GaAlAsSb in Pmc21 was studied in LDA (remark: without LO-TO splitting), where its highest Γ-point phonon frequency equals 357 1/cm.
Within MACE-MPA-0+D3(BJ) (machine-learned potential), NaAgIn2S4 in I-4 (on the lattice of NaAgGa2S4) (remark: without LO-TO splitting) is found to have a highest Γ-point phonon frequency of 387 1/cm.
Within PBEsol, Ge3Si5 in R3m (remark: without LO-TO splitting) is found to have a highest Γ-point phonon frequency of 486 1/cm.
Be4OSe3 in No. 215 was studied in PBEsol (remark: without LO-TO splitting), where its highest Γ-point phonon frequency equals 645 1/cm.
CaIrP in No. 187 was studied in PET-OMat-S (machine-learned potential) (remark: without LO-TO splitting), where its highest Γ-point phonon frequency equals 382 1/cm.
Within SevenNet-l3i5 (machine-learned potential), monoclinic barium bismuthate in No. 12 (+2% biaxial strain in the (001) plane) (remark: without LO-TO splitting) is found to have a highest Γ-point phonon frequency of 437 1/cm. When unstrained BaBiO3 (monoclinic distorted perovskite, C2/m) is measured, the highest zone-centre phonon is 570 cm⁻¹ (Raman scattering).
Sn2Bi2Te5 in P-3m1 was studied in LDA (remark: without LO-TO splitting), where its highest Γ-point phonon frequency equals 141 1/cm.
ordered In0.75Al0.25Bi in No. 115 was studied in r2SCAN (remark: without LO-TO splitting), where its highest Γ-point phonon frequency equals 276 1/cm.
Within PBEsol, Be2Mg2SeTe3 in No. 115 (on the lattice of Be2Mg2STe3) (remark: without LO-TO splitting) is found to have a highest Γ-point phonon frequency of 498 1/cm.
MgGa2Se4 in Fd-3m (on the lattice of MgSc2Se4) was studied in HSE06 (remark: without LO-TO splitting), where its highest Γ-point phonon frequency equals 243 1/cm.
La3S4Sc in No. 65 was studied in PET-OMAD-S (machine-learned potential) (remark: without LO-TO splitting), where its highest Γ-point phonon frequency equals 298 1/cm.
Within MACE-MPA-0 (machine-learned potential), F6FeV in No. 148 (+2% biaxial strain in the (0001) plane, other dimensions held) (remark: without LO-TO splitting) is found to have a highest Γ-point phonon frequency of 506 1/cm.
K2ZrH6 in P-62m was studied in PET-OMat-S+D3(BJ) (machine-learned potential) (remark: without LO-TO splitting), where its highest Γ-point phonon frequency equals 1365 1/cm.
ordered In0.5Ga0.5N in No. 156 (-2% uniaxial strain along [0001]) was studied in GFN1-xTB (tight binding) (remark: without LO-TO splitting), where its highest Γ-point phonon frequency equals 478 1/cm.
Within PET-OMAD-S (machine-learned potential), Cu3Sc3Se8Si in No. 81 (remark: without LO-TO splitting) is found to have a highest Γ-point phonon frequency of 404 1/cm.
Within PET-OMat-S+D3(BJ) (machine-learned potential), B4CCl6O in No. 160 (at 1.5 GPa) (remark: without LO-TO splitting) is found to have a highest Γ-point phonon frequency of 2146 1/cm.
Within PET-OMAD-S+D3(BJ) (machine-learned potential), S5SeSn3 in No. 157 (+0.75% biaxial strain in the (0001) plane) (remark: without LO-TO splitting) is found to have a highest Γ-point phonon frequency of 320 1/cm.
Within PBEsol, Ta2MoGa in P4/mmm (remark: without LO-TO splitting) is found to have a highest Γ-point phonon frequency of 244 1/cm.
Within HSE06, Cu2IrMg in No. 123 (remark: without LO-TO splitting) is found to have a highest Γ-point phonon frequency of 316 1/cm.
Within PET-OMat-S+D3(BJ) (machine-learned potential), Li2NaP2Y in No. 164 (remark: without LO-TO splitting) is found to have a highest Γ-point phonon frequency of 458 1/cm.
Within rVV10, PdTeO3 in P21/m (-0.5% biaxial strain in the (001) plane) (remark: without LO-TO splitting) is found to have a highest Γ-point phonon frequency of 616 1/cm.
silver(II) fluoride in No. 14 (+1% biaxial strain in the (001) plane) was studied in PET-OMat-S (machine-learned potential) (remark: without LO-TO splitting), where its highest Γ-point phonon frequency equals 439 1/cm.
NbSi2Ta2 in No. 127 was studied in r2SCAN (remark: without LO-TO splitting), where its highest Γ-point phonon frequency equals 477 1/cm.
AlSr2Zn3 in No. 8 was studied in PBEsol (remark: without LO-TO splitting), where its highest Γ-point phonon frequency equals 247 1/cm.
Ga3AlN3P in P3m1 was studied in SevenNet-0 (machine-learned potential) (remark: without LO-TO splitting), where its highest Γ-point phonon frequency equals 597 1/cm.
AsCdP in No. 5 was studied in r2SCAN (remark: without LO-TO splitting), where its highest Γ-point phonon frequency equals 434 1/cm.
Al9Mo2Ti in No. 69 was studied in HISS (remark: without LO-TO splitting), where its highest Γ-point phonon frequency equals 425 1/cm.
Within MACE-MPA-0 (machine-learned potential), AgGaO5S in No. 15 (remark: without LO-TO splitting) is found to have a highest Γ-point phonon frequency of 1019 1/cm.
ScBr2I in C2/m (on the lattice of TlBr2I) was studied in r2SCAN+rVV10 (remark: without LO-TO splitting), where its highest Γ-point phonon frequency equals 166 1/cm.
Ba2GeTe4 in No. 11 was studied in PBEsol (remark: without LO-TO splitting), where its highest Γ-point phonon frequency equals 230 1/cm.
Within SG4, L12 HfPt3 in Pm-3m (remark: without LO-TO splitting) is found to have a highest Γ-point phonon frequency of 171 1/cm.
Within PBEsol, Cu2InCoSe4 in I-42m (remark: without LO-TO splitting) is found to have a highest Γ-point phonon frequency of 277 1/cm.